Simulation summary

| Formula | Space group | System | experiment | Functional | Remark | Result |
|---|---|---|---|---|---|---|
| Lu-doped InGaZnO4 (R3m, 6.25% of Zn sites, 7.7×10²⁰ cm⁻³) | - | crystal with Ga and Zn in separate layers, periodic array of neutral dopants, at the undoped r2SCAN lattice, no spin-orbit coupling | - | r2SCAN | not checked against measurements | Fermi energy referenced to the CBM (RBA, dopant-free host, same electron density) 1.000 eV; Fermi-level DOS of the undoped crystal in the rigid-band approximation (RBA) at the same electron density n 1.5e+21 per eV per cm³ |
| bare Cu(111) surface relative to amorphous SiO2 with 4.1 OH nm⁻² | - | initial uptake of trichloro(cyclopentadienyl)hafnium after the inhibitor (dimethylamino)trimethylsilane (100 Pa; a layer with a one-molecule gap in each cell wherever it stays), precursor at 10 Pa | - | transition-state theory on rev-vdW-DF2//r²SCAN+rVV10 (no better than guessing on published processes) | this method missed its lab check on sticking probabilities; first steps on ideal surfaces, not a film's selectivity; one patch of a glass that a learned potential made; the limits are for a further step that takes 1 s or no time; the slab has a lower form; this approach missed its lab check on selectivity; uptake on SiO2 may be too high | lower limit of log10 r_uptake(Cu(111)) − log10 r_uptake(SiO2) at 150 °C -2.4; lower limit of log10 r_uptake(Cu(111)) − log10 r_uptake(SiO2) at 250 °C -4.2; upper bound for the uptake rate on Cu(111) relative to that on SiO2, as log10, at 150 °C 7.1; upper bound for the uptake rate on Cu(111) relative to that on SiO2, as log10, at 250 °C 6.3 |
| Ru(0001) with one hcp-bound O atom per four top-layer Ru atoms (2×2 periodicity) | - | Al atom (bonded to 2 H and N, and to O of the surface) of intact adsorbed AlH3(NMe3), coverage 0.99 per nm² | - | RPBE ΔSCF on r²SCAN+rVV10 geometries | its lab check passed, but had no case like this; its calibration, in a metal, may not carry over; at best metastable, as a reacted form is lower | Al 2p3/2 core-level binding energy relative to EF (calibrated against one experimental peak) 72.97 eV |
| process SeOCl2(g) + e⁻ → SeCl2(g) + O⁺(g) + 2e⁻ | - | - | - | CCSD(T)//ωB97X-D3(BJ) | not checked against measurements | thermochemical threshold at 0 K 17.19 eV |
| amorphous InGaZnO4 (a-InGaZnO4) | - | O vacancy (charge +1; the missing O was bonded to 2 In, 1 Ga and 1 Zn; nearest metals Ga at 1.7 Å, In at 2.4 Å, Zn at 2.6 Å, In at 2.8 Å and Zn at 3.2 Å) | - | LAK on r²SCAN geometries | not checked against measurements; a learned potential made the glass; this form is never the stable one in HSE06 | rms width of the whole ESR spectrum from In, Ga and H hyperfine coupling 78.9 mT; standard deviation of the full EPR spectrum due to In, Ga and H hyperfine splittings excluding the largest-contributing nucleus 42.5 mT; participation ratio (PR) of the spin density as a fraction of a roughly 170-atom cell 0.047 |
| NH3 adsorbed on bare amorphous Al2O3 | - | coverage 0.90 per nm², intact | - | r²SCAN+rVV10 | one small patch, and a learned potential made the glass | E_def(surface) 0.30 eV; deformation energy of the adsorbate 0.00 eV; adsorbate-surface interaction energy E_int at the adsorbed geometry -1.91 eV; nonlocal dispersion contribution to the adsorption energy -0.09 eV; ΔZPVE upon adsorption 0.13 eV; highest adsorbate harmonic frequency 3569 cm-1 |
| bare, unpassivated (110) RuAl | - | surface Ru atom (bonded to 6 Al and 4 Ru, and to C and Al of the adsorbate; 0.1 Å above the adsorbate-free surface's top heavy atom) beside reacted AlMe2(OiPr) (split into C4H10AlO (on Al and Ru) and CH3 (on Ru)), coverage 1.00 per nm² | - | PBEsol ΔSCF on r²SCAN+rVV10 geometries | its lab check passed, but had no case like this; its calibration, in a metal, may not carry over; other products may be lower | Ru 3d5/2 core-level binding energy relative to EF (calibrated against one experimental peak) 278.87 eV |
| gas-phase reaction Hf(SiCl3)(NMe2)3 → Hf(NMe2)3 + SiCl3 | - | - | - | a collision-limit estimate on CCSD(T)//PBE0-D3(BJ) | not checked against measurements | log10 of an upper bound on the high-pressure rate constant in s⁻¹ at 200 °C -18.2; log10 of an upper bound on the high-pressure rate constant in s⁻¹ at 300 °C -11.5; log10 of an upper bound on the high-pressure rate constant in s⁻¹ at 400 °C -6.8 |
| the aqueous cleavage of the Sn-O bond of Sn(OH)3-OSn(OH)3 (a cluster model of SnO2) by water | - | 3 further explicit waters, in pure water, hydrolysis | - | B3LYP-D4/C-PCM | this method missed its lab check; the metal has fewer neighbors than in many solids, so may react far more easily than its film; the metal may hold too few waters; ωB97M-V's barriers on metals are below measured ones; forms with a further bridge, which can be much lower, were left out | Gibbs free energy rise ΔG (25 °C, between the two barrier-defining points of ωB97M-V) 43.5 kJ mol⁻¹ |
| gaseous GeH2(GeH3)⁻ | - | singlet, anion of: (germyl)dihydridogermanium | - | ωB97X-D3(BJ) | - | vibrational zero-point energy 0.970 eV; lowest harmonic frequency 145 cm-1; highest normal-mode frequency (harmonic) 2018 cm-1 |
| a-SiO2 with an OH site density of 4.1 sites/nm² | - | reaction O-H* + HfCp(NMe2)3 → O-Hf(C5H5)(NMe2)2* + HNMe2 (HfCp(NMe2)3 = (cyclopentadienyl)tris(dimethylamido)hafnium) at a full inhibitor layer of 1,3-dimethylimidazol-2-ylidene (bound by IMe + H* → C5H9N2*; 0.7 per nm²), 1.45 nm² cell, gas at 10 Pa | - | transition-state theory on optB88-vdW//r²SCAN+rVV10 | not checked against measurements; an unconfirmed saddle; one patch of a glass that a learned potential made; the separated products may be too high; the slab has a lower form; with estimated vibrations | log10(r_net / s⁻¹) per site at 150 °C, competing reactions neglected 4.1; log10(r_net / s⁻¹) per site at 250 °C, competing reactions neglected 4.1; log10(r_net / s⁻¹) per site at 350 °C, competing reactions neglected 4.0 |
| IrSi | Pnma, #62 | (102)-oriented surface, outer planes as cut: Ir/Si/Si/Ir at depths of 0.0/0.1/0.4/0.5 Å, axes: 5.6 × 3.3 × 6.3 Å | IrSi (Pnma): work function = 5.08 eV (photoemission in UHV) | optB88-vdW//rev-vdW-DF2 | not checked against measurements | work function Φ 5.1 eV |